First-principles data

Crystal	Symmetry	Case	Theory	Theoretical band gap [eV]	measured
Ag2MgSn3Se2S6	R-3m	-	G0W0 with spin-orbit coupling	1.28	-
orthorhombic ZnGeN2	Pna21	start: r²SCAN	GW (G0W0@r2SCAN)	3.45	band gap = 3.3 eV (approximate value)
Mg2ZnO3	P4/mmm	-	HSE06 hybrid DFT	4.18	-
WSeS	P-3m1	-	HSE06 hybrid DFT	1.39	WSeS (P3m1): optical gap = 1.84 eV (film, 1 layer, photoluminescence band centre)
RhHfF7	P21/c	-	r2SCAN meta-GGA	2.29	-
YAgBr4	Cmmm	-	HSEsol	3.16	-
CsCa4Ta4VO16	P21/c	-	r2SCAN meta-GGA	0.10	-
Mg11Cd6Zn12GeSe30	P1	-	HSEsol	1.37	-